Simulation summary

Calculations on WYF₆ in Fm3̄m, No. 225 (+0.5% biaxial strain in the (001) plane) with r2SCAN yield a DOS near E_F (about ±0.2 eV) of 1.725 states/eV per atom, an energy difference ΔE with respect to the unstrained lattice of 0.535 meV per atom and a mean in-plane stress (negative in compression) of 1.240 GPa.
Calculations on fluorite-type tin dioxide with HSE06 yield a V/N of 11 Å³ per atom. In experiments on SnO2 (P42/mnm), the volume is 11.92 Å³/atom (diffraction).
Calculations on Pt₅Fe in P4/mmm, No. 123 with TM yield a net spin moment of 0.6 Bohr magnetons per atom.
Calculations on AgLa₅Se₈ in I4̄, No. 82 with SCAN0 yield a theoretical min. direct gap of 3.327 eV.
With HSE06, we obtain for Sr2CuCrO3S in Pmmn (spins up-up-down-down) a maximum local spin moment of 2.767 Bohr magnetons.
With PBEsol, we obtain for GaMn₁₆Ge in C2/m, No. 12 a ΔH_f of 0.0 eV per atom.
Calculations on TaLaSr₂O₆ in R3̄, No. 148 (on the lattice of Ca2LaTaO6) with r2SCAN yield an electron effective mass m* of 0.76 m₀.
Calculations on La3Fe2O7 in I4/mmm with PBEsol yield a DOS near E_F (about ±0.4 eV) of 0.449 states/eV per atom, a spin polarization near the Fermi level of -59.06 % and a maximum local spin moment of 2.237 Bohr magnetons.
Calculations on MnBiO3 in Pm-3m with SCAN+rVV10 yield a DOS near E_F (about ±0.2 eV) of 0.204 states/eV per atom, a spin polarization near the Fermi level of 19.55 % and a maximum local spin moment of 3.570 Bohr magnetons. In experiments on MnBiO3 (monoclinic perovskite, C2), the ordered moment is 3.2 μB (for Mn, 20 K, neutron powder diffraction).
Calculations on VNb7 in P4/mmm with TPSS yield a DOS near E_F (about ±0.2 eV) of 1.603 states/eV per atom.
With r2SCAN, we obtain for CdNa₄As₂ in R3̄m, No. 166 a directionally averaged hole effective mass (harmonic mean) of 0.704 m₀.
With PBEsol, we obtain for Zr₄N₂O₅ in I4cm, No. 108 (-1% biaxial strain in the (110) plane) a lowest zone-centre optic mode frequency (negative when imaginary) of 133.8 cm⁻¹, a one-third of the trace of the high-frequency dielectric tensor of 6.582 and a static refractive index n(0) averaged over directions of 2.566.
Calculations on ScSbS in P4/nmm (+1.5% uniaxial strain along [001]) with PET-OMat-S (machine-learned potential) yield a V/N of 22 Å³ per atom.
Calculations on InAsS₃Se in P1, No. 1 (on the lattice of InPS3Se) with PET-OMat-S (machine-learned potential) yield a VRH shear modulus G of 6.96 GPa, an E_Hill of 18.23 GPa, a Poisson's ratio (Hill) of 0.310, an aggregate compressional wave velocity V_P of 2.617 km/s, a polycrystalline transverse sound velocity of 1.374 km/s and a Debye temperature Θ_D from the average sound velocity of 151.8 K.
With rVV10, we obtain for CH₆BF₄N₃ in R3m, No. 160 (at 3 GPa) a lowest zone-centre optic mode frequency (negative when imaginary) of 42.99 cm⁻¹.
Calculations on MoAs₂ (molybdenum diarsenide) in C2/m, No. 12 (-1% biaxial strain in the (010) plane) with r2SCAN yield a V/N of 17 Å³ per atom. When unstrained MoAs2 (C2) is measured, the volume is 16.77 Å³/atom (diffraction).